When Al (Fm-3m) is measured, the volume is 16.41 Å³/atom (diffraction). face-centered cubic Al was studied in EAM (force field), where its atomic volume equals 16.6 Å³ per atom.

Within PET-MAD-S 1.6 (machine-learned potential), AlGaMgO4 (R3m, rhombohedral) is found to have an atomic volume of 10.3 Å³ per atom.

Within MACE-MPA-0 (machine-learned potential), chalcopyrite LiAlTe2 is found to have an atomic volume of 30.5 Å³ per atom.

Within rev-vdW-DF2, TeSe3 (Cmmm, orthorhombic) is found to have an atomic volume of 25.4 Å³ per atom.

GeHf5N8 (Pm, monoclinic) was studied in PET-OMat-S+D3(BJ) (machine-learned potential), where its atomic volume equals 15.2 Å³ per atom.

Within r²SCAN, YScAl4N6 (Pm, monoclinic) is found to have an atomic volume of 10.6 Å³ per atom.

Mg5AgAuZn5 (Pm, monoclinic) was studied in GGA-PBEsol, where its atomic volume equals 17.7 Å³ per atom.

Measurements on LiGaO2 (Pna21) find a volume of 10.75 Å³/atom (diffraction). Within r²SCAN, beta-LiGaO2 is found to have an atomic volume of 10.8 Å³ per atom.

Within GGA-PBE, WCrO6 (P4/mmm, tetragonal) (remark: doubtful) is found to have an atomic volume of 13.0 Å³ per atom.

Within PET-OMAD-S (machine-learned potential), Ca2AgGe (Amm2) is found to have an atomic volume of 24.9 Å³ per atom.

Sr2AlGaGe2 (Pmm2) was studied in GGA-PBEsol, where its atomic volume equals 24.5 Å³ per atom.

Within rev-vdW-DF2, SnGeS2 (P21/m, monoclinic) is found to have an atomic volume of 22.9 Å³ per atom.

Within GGA-PBE, In2AlGaO6 (R3, rhombohedral) is found to have an atomic volume of 11.1 Å³ per atom.

Ag2Nb2N3F3 (C2) was studied in r²SCAN, where its atomic volume equals 13.0 Å³ per atom.

Nb4CN4 (I4/m, tetragonal) was studied in PET-OMAD-S (machine-learned potential), where its atomic volume equals 11.3 Å³ per atom.

AgCuIn4 (I422, tetragonal) was studied in r²SCAN, where its atomic volume equals 21.0 Å³ per atom.